DFT results

As measured, SnSe (orthorhombic GeS type, Pnma) has a band gap of 0.9 eV. DFT (PBEsol) gives beta-SnSe (Cmcm) a computed band gap of 0.18 eV.

Measurements on Si0.5Ge0.5 (alloy, amorphous) find an optical gap of 1.43 eV (film, hydrogenated a-Si,Ge:H, about 50 at.% Ge, magnetron sputtered, Tauc plot). PW91 gives 2H-Si0.5Ge0.5 a computed band gap of 0.39 eV.

hybrid DFT (HSE06) predicts that Ge3Si2Sn (I-4m2) (+2.4% shear strain between [100] and [001]) has a computed band gap of 0.62 eV.

HSE06@PBE gives Ga5P2AsSb2 (Cm) a computed band gap of 1.09 eV.

r2SCAN+rVV10 predicts that TiReSe3Te (P3m1) (at 6 GPa) has a computed band gap of 0.00 eV.

In experiments on unstrained Au (phase not stated), the band gap is 0 eV (a metal, no gap). TPSS predicts that 4H-gold (P63/mmc) (+1.5% uniaxial strain along [0001]) has a computed band gap of 0.00 eV.

HSE03 predicts that BiLiO6Ti2 (Pmm2) has a computed band gap of 3.95 eV.

hybrid DFT (HSE06) gives Li2H2SbCl (Pm) (at 7.5 GPa) a computed band gap of 0.00 eV.

Experiment gives TiO2 (phase not stated) at ambient pressure a band gap of 3.2 eV. DFT (PBE) predicts that TiO2 (P6222) (at 6 GPa) has a computed band gap of 3.60 eV.

HSE06@PBE gives ordered Sn0.0625Si0.4375Ge0.5 (Cm) (-1.2% biaxial strain in the (100) plane) a computed band gap of 0.83 eV.

In experiments on AlPO4 (phase not stated), the optical gap is 8.1 eV. HSE06@PBE predicts that alpha-berlinite aluminium phosphate has a computed band gap of 7.61 eV.

vdW-DF-cx gives Ba2TiNbO6 (P4/mmm) (+2% uniaxial strain along [100]) a computed band gap of 0.00 eV.

WC gives NbOS (Cmmm) a computed band gap of 0.00 eV.

DFT (PBE) gives InVC2 (R3m) (+3% biaxial strain in the (11-20) plane) a computed band gap of 0.50 eV.

PBE0 gives Ba2O6SnTi (Fm-3m) (at 9 GPa) a computed band gap of 5.57 eV.

In experiments on unstrained Li3N (P6/mmm), the band gap is 2.2 eV (300 K). PW91 predicts that α-lithium nitride (+3% biaxial strain in the (10-10) plane) has a computed band gap of 0.95 eV.

As measured, unstrained In0.5Ga0.5Sb (alloy, F-43m) has a band gap of 0.43 eV. DFT (PBE) predicts that CuAu-ordered In0.5Ga0.5Sb (+1.8% shear strain between [100] and [001]) has a computed band gap of 0.00 eV.

LAK gives Ta2Nb2WGe5 (R-3m) a computed band gap of 0.00 eV.

PBE+D3 gives ordered SnS1.75Se0.25 (R3m) (+2% uniaxial strain along [0001]) a computed band gap of 1.00 eV.

B3LYP predicts that SnGe3Si8 (P3m1) (remark: doubtful: the step to a band edge, which was taken from another method's bands, may not hold here) has a computed band gap of 1.20 eV.

DFT (PBE) predicts that Ge6Si5Ta (C2) has a computed band gap of 0.00 eV.

DFT (PBE) gives a 2D form of Ge2Sc2Se5 (+1% biaxial strain in its plane) a computed band gap of 0.81 eV.

Experiment gives unstrained NbO6Pb2Sc (alloy, Pm-3m) a band gap of 3.2 eV (optical absorption edge). DFT (PBE) gives NbO6Pb2Sc (Amm2) (+2% biaxial strain in the (100) plane) a computed band gap of 2.83 eV.

WC gives ordered W0.5Mo0.5O3 (P21) (+1.12% shear strain between [100] and [010]) a computed band gap of 1.06 eV.

DFT (r2SCAN) predicts that Si11Sn (R3) has a computed band gap of 0.57 eV.

DFT (PBEsol) predicts that B4InP5 (Cm) has a computed band gap of 0.00 eV.

GW (G0W0@PBE) predicts that InZnSiN3 (Cc) has a computed band gap of 2.65 eV.

GW (G0W0@LDA) predicts that Mg2SSe (P-4m2) has a computed band gap of 4.06 eV.

DFT (PBEsol) predicts that FeMnNiPt (Pmmm) (+3% biaxial strain in the (010) plane) (remark: not the ground state) has a computed band gap of 0.00 eV.

LAK gives C2N2Nb3Zr (P-3m1) (P-3m1 order with 12% unlike pairs) a computed band gap of 0.00 eV.

WC gives Al2IrPt (P4/mmm) a computed band gap of 0.00 eV.

DFT (r2SCAN) predicts that Mg3SSeTe (P3m1) has a computed band gap of 2.11 eV.